DFT results

With GGA-PBE, we obtain for tetragonal SrZrO3 (+0.8% uniaxial strain along [001]) a m_h* (harmonic average over directions) of 2.362 m_e, a strain energy of 0.716 meV atom⁻¹ and a tension-positive uniaxial stress of 2.181 GPa.
With r²SCAN, we obtain for ScGaO3 (No. 194) a m_h* (harmonic average over directions) of 1.117 m_e.
Calculations on Mo4SSeTe6 (Pm) (-0.75% uniaxial strain along [010]) with rev-vdW-DF2 yield a m_h* (harmonic average over directions) of 2.439 m_e, a strain energy of 0.595 meV atom⁻¹ and a tension-positive uniaxial stress of -1.007 GPa.
Calculations on Ge2N2O (Cmc21) (+1% biaxial strain in the (100) plane) with GGA-PBE (remark: doubtful) yield a m_h* (harmonic average over directions) of 1.436 m_e.
With DFT-LDA, we obtain for BaPbZr2O6 (No. 123) (+0.5% biaxial strain in the (001) plane) (remark: doubtful) a m_h* (harmonic average over directions) of 1.470 m_e.
With GGA-PBEsol, we obtain for Li2GaBO4 (No. 12) (remark: doubtful) a m_h* (harmonic average over directions) of 2.498 m_e.
Calculations on MgCdZn2O4 (Cm) (+2% biaxial strain in the (001) plane) with GGA-PBE yield a m_h* (harmonic average over directions) of 0.565 m_e, a strain energy of 4.210 meV atom⁻¹ and an avg. in-plane stress (+ = tension) of 2.778 GPa.
Calculations on Sc2GeSiO7 (Cm) (+2.4% biaxial strain in the (010) plane) with GGA-PBEsol yield a m_h* (harmonic average over directions) of 2.362 m_e.
Calculations on BaPbHf2O6 (No. 123) (-1.6% biaxial strain in the (001) plane) with GGA-PBEsol yield a m_h* (harmonic average over directions) of 0.516 m_e, a strain energy of 9.841 meV atom⁻¹ and an avg. in-plane stress (+ = tension) of -6.981 GPa.
With GGA-PBEsol, we obtain for Ge5SiN8 (No. 82) (remark: doubtful) a m_h* (harmonic average over directions) of 1.433 m_e.
With r2SCAN+rVV10, we obtain for Rb2PtC2 (No. 164) (remark: doubtful) a m_h* (harmonic average over directions) of 0.405 m_e.
Calculations on YSc2InN4 (No. 160) with r²SCAN yield a m_h* (harmonic average over directions) of 0.425 m_e.
With r²SCAN, we obtain for CdInS2Cl (No. 10) a m_h* (harmonic average over directions) of 0.939 m_e.
Calculations on 4H-BaMnO3 (+1.5% biaxial strain in the (11-20) plane) with GGA-PBEsol (remark: not the ground state) yield a m_h* (harmonic average over directions) of 1.945 m_e, a maximum local spin moment of 2.407 Bohr magnetons, a strain energy of 4.780 meV atom⁻¹ and an avg. in-plane stress (+ = tension) of 4.097 GPa. As measured, BaMnO3 (P63cm) has an ordered moment of 1.31 μB (for Mn, at 1.7 K, by neutron diffraction, on a powder).
With GGA-PBEsol, we obtain for Na6BiSbO8 (No. 3) (-3% biaxial strain in the (100) plane) (remark: doubtful) a m_h* (harmonic average over directions) of 4.342 m_e.
Calculations on SiO2 (No. 46) (+1% biaxial strain in the (001) plane) with GGA-PBEsol (remark: doubtful) yield a m_h* (harmonic average over directions) of 4.000 m_e.
With r²SCAN, we obtain for Cs2PdI6 (No. 139) (+0.5% biaxial strain in the (001) plane) (remark: doubtful) a m_h* (harmonic average over directions) of 1.024 m_e.
With GGA-PBEsol, we obtain for BaSr2Ti3O9 (No. 123) (remark: doubtful) a m_h* (harmonic average over directions) of 1.169 m_e.
With PBE+D3(BJ), we obtain for In2Al3As5 (No. 5) (-2% biaxial strain in the (001) plane) a m_h* (harmonic average over directions) of 0.160 m_e.
Calculations on RbScSiO4 (No. 173) with GGA-PBE (remark: doubtful) yield a m_h* (harmonic average over directions) of 2.708 m_e.
Calculations on ScAl3O6 (No. 146) with DFT-LDA (remark: doubtful) yield a m_h* (harmonic average over directions) of 1.045 m_e.
With GGA-PBEsol, we obtain for Sc2ZnSiO6 (No. 14) (+1.5% shear strain between [100] and [010]) (remark: doubtful) a m_h* (harmonic average over directions) of 3.022 m_e.
With rev-vdW-DF2, we obtain for GeSc4Te7 (P-3m1) a m_h* (harmonic average over directions) of 0.387 m_e.
With r2SCAN+rVV10, we obtain for WMoS4 (No. 187) a m_h* (harmonic average over directions) of 0.707 m_e.